compound  space group  system  method  remark  result  measured
monoclinic CdHgZn₂S₄(010) slab  Cm, monoclinic  film thickness 3.9 Å  PBE+D3  -  valence band maximum below the vacuum level 6.1 eV  -
trigonal GeMg₂Se₃  P3̄m1, trigonal  -  PBE  -  lattice constant a 3.944 Å; c lattice constant 9.653 Å; density 4.573 g/cc; mean distance to the closest neighbouring atom 2.775 Å; closest atom–atom distance 2.762 Å  -
tetragonal PbSn₄Te₅  I4/mmm, tetragonal  neutral vacant Sn site (site 1 of 2), 30-atom cell, μi = μi(pure element)  r2SCAN  -  formation energy E_f 1.1 eV  -
hexagonal Ti₄SiPd(112̄0) slab  P6̄m2, hexagonal  film thickness 9.0 Å  PBE  -  density of states within about 0.2 eV of the Fermi energy 1.529 states/eV per atom  -
rhombohedral NaLaTe₂(101̄0) slab  R3̄m, rhombohedral  film thickness 5.3 Å  PET-OMat-S+D3(BJ) (machine-learned potential)  -  specific surface energy 0.7 J m⁻²  -
trigonal HgZnS₂  P3m1, trigonal  -  SevenNet-0 (machine-learned potential)  -  minimum optical phonon frequency ω_min at the Γ point (imaginary modes negative) 45.87 1/cm  -
monoclinic Al₂B₃N₅  Cm, monoclinic  neutral vacant Al site (site 2 of 2), simulation box of 30 atoms  LDA  -  calculated widest DOS gap near the Fermi level EF 3.135 eV; calculated occupied-unoccupied gap 0.000 eV  -
monoclinic In₂Ga₂AlAs₅  Cm, monoclinic  -  MACE-MPA-0 (machine-learned potential)  -  bulk modulus 59 GPa  -
tetragonal La₂Ni₂In  P4/mbm, tetragonal  -  PBEsol  -  lattice constant a 7.508 Å; c lattice constant 3.824 Å; density 7.857 g/cc; mean distance to the closest neighbouring atom 2.780 Å; closest atom–atom distance 2.568 Å  a = 7.645, c = 3.891 Å (tetragonal Mo2FeB2 type, single crystal, powder XRD)
orthorhombic SnGeO₄(010) slab  Cmmm, orthorhombic  film thickness 6.6 Å  PBE  -  valence band maximum below the vacuum level 7.7 eV  -
Sn2SiGeO8  Immm  neutral O vacancy (next to 1 Ge, 1 Si and 1 Sn), 24-atom cell, from the pure elements  LAK  doubtful: it includes the strain energy of another functional's geometry  formation energy E_f 4.5 eV  -
rhombohedral ScZnAlO₄  R3m, rhombohedral  -  PBEsol  -  ε(0) 23  -